Relaxed structures from a DFT study of Ta on Pb's site in PbS (Fm-3m)

They can include metastable forms and reference structures, such as a clean host or a free molecule. Learned potentials proposed many of the starting structures, and made any amorphous part.

A periodic cell (Pb26S27Ta, charge +3), relaxed in r2SCAN+rVV10 with forces of up to 0.12 eV/Å left:
54
Lattice="8.9129 0 -8.9129 0 8.9129 -8.9129 8.9129 8.9129 0" pbc="T T T"
S 8.909 8.911 -15.317
S 11.884 11.869 -14.863
S 14.885 14.871 -14.896
Pb 8.911 5.941 -14.841
Pb 11.907 8.921 -14.834
Pb 14.836 11.914 -14.841
Pb 11.911 14.825 -14.831
S 8.888 5.951 -11.88
Pb 3.001 8.912 -11.913
S 5.943 8.904 -11.898
Pb 8.926 8.916 -11.907
S 11.865 8.914 -11.867
Pb 14.832 8.921 -11.895
S 8.899 11.868 -11.872
Pb 11.902 11.912 -11.906
S 14.859 11.863 -11.888
Pb 14.834 14.821 -11.908
S 11.85 14.87 -11.86
S 8.917 2.469 -8.917
Pb 2.992 5.938 -8.921
S 5.954 5.946 -8.945
Pb 8.918 5.962 -8.908
S 11.867 5.95 -8.9
Pb 14.847 5.953 -8.906
S 2.512 8.909 -8.927
Pb 5.917 8.914 -8.906
S 8.917 8.92 -8.915
Pb 11.919 8.914 -8.925
S 15.308 8.915 -8.909
S 5.964 11.874 -8.935
Pb 8.914 11.871 -8.919
S 11.871 11.871 -8.903
Pb 14.849 11.883 -8.918
S 8.917 15.349 -8.921
S 5.984 2.954 -5.98
S 2.968 5.966 -5.955
S 8.936 5.954 -5.968
S 5.967 8.914 -5.968
S 8.936 11.868 -5.965
Pb 3.002 3 -5.921
Pb 8.915 2.978 -5.942
Pb 5.938 5.915 -5.935
Pb 8.909 8.91 -5.92
S 11.887 8.911 -5.947
Pb 14.832 8.913 -5.93
Pb 0.003 2.98 -2.978
Pb 5.922 2.996 -2.999
Pb 2.985 5.918 -2.982
Pb 8.927 5.942 -2.985
S 5.943 5.958 -2.978
S 2.941 2.955 -2.938
S 8.925 8.915 -2.532
Pb 2.977 2.977 -0.004
Ta 8.907 8.909 -0.01

A periodic cell (Pb63S64Ta, charge +3), relaxed in r2SCAN+rVV10:
128
Lattice="-11.8838 0 11.8838 0 11.8838 11.8838 -11.8838 11.8838 0" pbc="T T T"
Pb -5.938 5.942 0.004
Pb -8.907 8.91 0.007
S -11.882 11.886 2.498
Pb -5.936 2.988 2.986
S -2.962 2.965 2.966
Pb -8.898 5.947 2.99
S -5.94 5.944 2.97
Pb -2.983 5.942 2.985
Pb -11.879 8.908 2.979
S -8.918 8.919 2.967
Pb -5.944 8.905 2.989
Pb -14.856 11.886 2.979
Pb -8.904 11.884 2.981
Pb -11.882 14.862 2.979
Pb -8.901 2.989 5.95
S -5.941 2.966 5.945
Pb -2.982 2.985 5.939
Pb -11.88 5.942 5.946
S -8.916 5.944 5.947
Pb -5.943 5.946 5.945
S -2.964 5.944 5.945
S -11.884 8.925 5.916
Pb -8.898 8.903 5.942
S -5.941 8.919 5.946
Pb -2.984 8.908 5.949
Pb -17.823 11.885 5.945
S -14.847 11.886 5.916
S -8.926 11.886 5.915
Pb -5.939 11.885 5.946
S -11.884 14.846 5.916
Pb -11.881 17.827 5.945
Pb -11.885 11.886 6.034
Pb -11.884 2.98 8.909
S -8.919 2.966 8.923
Pb -5.947 2.988 8.904
S -11.883 5.913 8.933
Pb -8.9 5.942 8.902
S -5.942 5.944 8.922
Pb -2.984 5.949 8.904
S -14.848 8.921 8.922
Pb -11.885 8.881 8.886
S -8.919 8.921 8.923
Pb -5.937 8.906 8.902
S -2.962 8.921 8.924
Pb -0.002 8.908 8.911
Pb -20.794 11.887 8.916
S -17.854 11.885 8.923
Pb -14.889 11.885 8.879
S -11.878 11.885 8.88
Pb -8.878 11.886 8.884
S -5.913 11.886 8.931
Pb -2.98 11.885 8.904
S -8.919 14.85 8.923
S -14.848 14.85 8.921
Pb -11.884 14.89 8.883
S -11.883 17.857 8.932
S -11.886 2.495 11.886
Pb -14.862 2.983 11.885
S -14.837 5.914 11.887
S -8.928 5.912 11.888
Pb -11.885 6.033 11.887
S -17.854 8.925 11.886
Pb -14.885 8.879 11.884
S -11.883 8.876 11.887
Pb -8.879 8.881 11.889
S -5.912 8.925 11.888
Ta -23.761 11.884 11.888
S -21.268 11.885 11.89
Pb -17.737 11.886 11.887
S -14.89 11.884 11.891
Pb -11.882 11.885 11.887
S -8.876 11.886 11.883
Pb -6.03 11.886 11.886
S -2.491 11.886 11.883
S -17.854 14.846 11.886
S -5.913 14.845 11.888
Pb -20.792 14.859 11.888
Pb -14.887 14.892 11.886
S -11.881 14.895 11.887
Pb -8.879 14.89 11.887
Pb -11.885 17.739 11.887
Pb -17.823 17.828 11.888
S -14.838 17.858 11.887
S -8.928 17.859 11.887
Pb -14.859 20.79 11.884
S -11.884 21.274 11.886
S -11.882 5.913 14.843
S -17.855 11.886 14.844
S -11.882 17.858 14.842
S -14.847 8.921 14.851
Pb -11.88 8.88 14.89
S -8.918 8.921 14.852
Pb -14.887 11.886 14.893
S -11.886 11.885 14.893
Pb -8.876 11.884 14.892
S -5.912 11.885 14.851
S -14.847 14.85 14.851
S -8.919 14.849 14.851
S -20.803 14.851 14.85
Pb -17.827 14.866 14.871
Pb -11.883 14.891 14.891
Pb -20.781 17.824 14.874
S -17.824 17.827 14.854
Pb -14.866 17.827 14.869
Pb -17.821 20.783 14.872
S -14.846 20.806 14.851
Pb -11.885 11.886 17.741
Pb -20.783 14.868 17.827
S -17.825 14.852 17.829
Pb -14.866 14.864 17.831
S -20.801 17.827 17.83
Pb -17.826 17.826 17.83
S -14.848 17.828 17.829
Pb -20.781 20.781 17.832
S -17.824 20.806 17.83
Pb -14.866 20.786 17.826
S -11.881 8.925 17.857
S -14.839 11.886 17.857
S -8.919 11.885 17.858
S -11.882 14.845 17.857
Pb -17.823 14.866 20.787
S -14.847 14.851 20.808
Pb -20.782 17.827 20.786
S -17.825 17.828 20.806
Pb -14.867 17.824 20.789
S -20.803 20.805 20.807
Pb -17.827 20.783 20.787
S -11.889 11.886 21.276

A periodic cell (Pb26S27Ta, charge +3), relaxed in HSE06:
54
Lattice="8.9129 0 -8.9129 0 8.9129 -8.9129 8.9129 8.9129 0" pbc="T T T"
S 8.902 8.909 -15.336
Pb 8.912 11.878 -14.857
S 11.888 11.869 -14.859
S 14.885 14.868 -14.896
Pb 8.913 5.947 -14.846
Pb 14.837 11.911 -14.841
Pb 11.91 14.827 -14.835
S 8.891 5.949 -11.878
S 5.941 8.908 -11.895
Pb 8.925 8.917 -11.886
S 11.862 8.914 -11.865
S 8.897 11.87 -11.871
Pb 11.902 11.91 -11.904
S 14.857 11.861 -11.889
Pb 14.838 14.825 -11.905
S 11.849 14.867 -11.862
S 8.914 2.452 -8.921
Pb 2.986 5.944 -8.92
S 5.955 5.946 -8.941
Pb 8.921 5.989 -8.908
S 11.865 5.95 -8.903
Pb 14.854 5.95 -8.907
S 2.498 8.908 -8.933
Pb 5.942 8.915 -8.906
S 8.915 8.916 -8.917
Pb 11.888 8.915 -8.923
S 15.329 8.915 -8.908
Pb 8.915 11.844 -8.918
S 5.963 11.872 -8.935
S 11.874 11.873 -8.899
Pb 14.851 11.883 -8.914
S 8.915 15.373 -8.921
S 5.981 2.957 -5.979
S 2.972 5.963 -5.951
S 8.93 5.952 -5.972
S 5.968 8.913 -5.972
S 8.935 11.873 -5.963
Pb 5.921 0.001 -5.924
Pb 2.998 3 -5.924
Pb 5.933 5.918 -5.929
Pb 2.986 8.916 -5.932
Pb 8.909 8.914 -5.943
S 11.889 8.916 -5.946
Pb 5.924 2.999 -2.997
Pb 2.99 5.92 -2.984
S 5.939 5.956 -2.982
Pb 8.926 5.95 -2.978
Pb 5.931 8.917 -2.985
Pb 11.91 8.912 -2.999
Pb 8.918 11.882 -2.98
S 2.941 2.958 -2.942
S 8.929 8.914 -2.505
Pb 2.975 2.968 -0.007
Ta 8.914 8.912 -0.007

A periodic cell (Pb26S27Ta, charge +2, net moment 1 μB), relaxed in HSE06:
54
Lattice="8.9129 0 -8.9129 0 8.9129 -8.9129 8.9129 8.9129 0" pbc="T T T"
S 8.907 8.923 -15.336
Pb 14.846 11.917 -14.852
S 14.884 14.87 -14.898
S 11.899 11.89 -14.849
Pb 11.913 14.843 -14.834
S 8.885 5.951 -11.895
S 5.942 8.909 -11.897
Pb 8.921 8.921 -11.868
S 11.884 8.92 -11.888
S 8.895 11.892 -11.889
Pb 11.896 11.918 -11.901
S 14.854 11.869 -11.895
Pb 14.847 14.843 -11.902
Pb 8.923 14.858 -11.889
S 11.849 14.869 -11.866
S 8.916 2.461 -8.921
Pb 5.942 2.982 -8.921
Pb 2.98 5.947 -8.913
S 5.942 5.952 -8.948
Pb 8.927 5.975 -8.908
S 11.885 5.951 -8.902
S 2.5 8.923 -8.925
Pb 5.965 8.919 -8.913
S 8.917 8.92 -8.918
Pb 11.87 8.919 -8.92
S 15.33 8.92 -8.918
S 5.947 11.892 -8.94
Pb 8.907 11.863 -8.927
S 11.89 11.89 -8.893
S 8.916 15.383 -8.921
S 5.981 2.972 -5.975
S 8.935 5.95 -5.953
S 5.945 8.921 -5.954
Pb 8.916 8.92 -5.968
Pb 5.942 0.008 -5.945
Pb 2.989 3 -5.932
Pb 8.914 2.983 -5.948
Pb 0.009 5.949 -5.943
Pb 5.939 5.924 -5.933
S 2.979 5.971 -5.947
Pb 3.003 8.919 -5.92
S 11.886 8.931 -5.947
S 8.945 11.89 -5.949
Pb 2.979 0.008 -2.978
Pb 0.002 2.981 -2.98
Pb 5.923 2.998 -3.002
Pb 2.989 5.924 -2.983
S 5.929 5.95 -2.992
Pb 5.922 8.924 -3.002
S 2.947 2.97 -2.942
S 8.923 8.918 -2.508
Ta 0.003 0.008 -0.008
Pb 2.975 2.984 -0.008
Pb 5.945 5.942 -0.002

A periodic cell (Pb26S27Ta, charge +3), relaxed in DD-RSH-CAM:
54
Lattice="8.9129 0 -8.9129 0 8.9129 -8.9129 8.9129 8.9129 0" pbc="T T T"
S 8.9 8.909 -15.334
Pb 8.914 11.877 -14.858
S 11.889 11.869 -14.859
S 14.887 14.869 -14.898
Pb 8.914 5.948 -14.848
Pb 14.839 11.911 -14.843
Pb 11.91 14.829 -14.835
S 8.89 5.949 -11.876
S 5.942 8.907 -11.894
Pb 8.926 8.917 -11.889
S 11.862 8.914 -11.865
S 8.896 11.869 -11.87
Pb 11.9 11.909 -11.902
S 14.857 11.86 -11.889
Pb 14.838 14.826 -11.906
S 11.848 14.868 -11.86
S 8.914 2.453 -8.92
Pb 2.984 5.945 -8.919
S 5.957 5.947 -8.942
Pb 8.921 5.986 -8.909
S 11.863 5.951 -8.902
Pb 14.855 5.952 -8.908
S 2.499 8.908 -8.934
Pb 5.94 8.915 -8.905
S 8.915 8.916 -8.917
Pb 11.891 8.915 -8.924
S 15.327 8.915 -8.906
Pb 8.915 11.848 -8.918
Pb 2.974 11.879 -8.918
S 5.964 11.872 -8.936
S 11.873 11.873 -8.898
Pb 14.853 11.881 -8.915
S 8.915 15.372 -8.921
S 5.983 2.956 -5.981
S 2.972 5.964 -5.951
S 8.931 5.952 -5.973
S 5.968 8.913 -5.972
S 8.936 11.872 -5.965
Pb 2.998 2.999 -5.924
Pb 5.935 5.918 -5.932
Pb 2.986 8.917 -5.932
Pb 8.908 8.913 -5.94
S 11.887 8.916 -5.947
Pb 14.835 8.913 -5.926
Pb 5.924 2.997 -2.997
Pb 2.987 5.921 -2.982
S 5.938 5.956 -2.982
Pb 8.925 5.951 -2.977
Pb 5.932 8.917 -2.985
Pb 11.909 8.912 -2.998
Pb 8.917 11.88 -2.978
S 2.939 2.956 -2.94
S 8.93 8.914 -2.507
Ta 8.913 8.912 -0.007

A periodic cell (Pb26S27Ta, charge +2, net moment 1 μB), relaxed in DD-RSH-CAM:
54
Lattice="8.9129 0 -8.9129 0 8.9129 -8.9129 8.9129 8.9129 0" pbc="T T T"
S 8.911 8.922 -15.335
Pb 14.856 11.915 -14.856
S 14.883 14.868 -14.901
S 11.905 11.892 -14.844
Pb 11.913 14.848 -14.838
S 8.889 5.957 -11.894
S 5.949 8.91 -11.89
Pb 8.922 8.92 -11.878
S 11.878 8.919 -11.883
S 8.897 11.887 -11.884
Pb 11.893 11.913 -11.892
S 14.851 11.868 -11.898
Pb 17.824 11.898 -11.898
Pb 14.85 14.845 -11.902
Pb 8.917 14.854 -11.883
S 11.845 14.867 -11.867
S 8.915 2.455 -8.923
Pb 11.888 2.988 -8.919
Pb 2.977 5.942 -8.911
S 5.944 5.957 -8.945
Pb 8.927 5.968 -8.911
S 11.883 5.957 -8.902
S 2.5 8.923 -8.922
Pb 5.956 8.92 -8.912
S 8.917 8.92 -8.919
Pb 11.88 8.921 -8.922
S 15.329 8.92 -8.922
S 5.951 11.887 -8.939
Pb 8.909 11.87 -8.923
S 11.887 11.886 -8.894
Pb 14.852 11.895 -8.925
S 8.916 15.385 -8.92
S 5.978 2.974 -5.976
S 8.935 5.957 -5.955
S 5.949 8.921 -5.959
Pb 8.915 8.926 -5.959
S 11.881 8.931 -5.954
S 8.945 11.887 -5.953
Pb 5.939 0.007 -5.942
Pb 2.982 2.996 -5.937
Pb 8.917 2.983 -5.948
Pb 0.009 5.943 -5.945
Pb 5.943 5.928 -5.935
S 2.982 5.97 -5.943
Pb 3.006 8.919 -5.913
Pb 2.985 0.009 -2.983
Pb 5.925 2.995 -2.999
Pb 2.985 5.929 -2.977
S 5.926 5.95 -2.995
Pb 5.916 8.923 -3.006
S 2.946 2.973 -2.943
S 8.921 8.919 -2.507
Ta 0.001 0.004 -0.006
Pb 5.948 5.94 -0.006
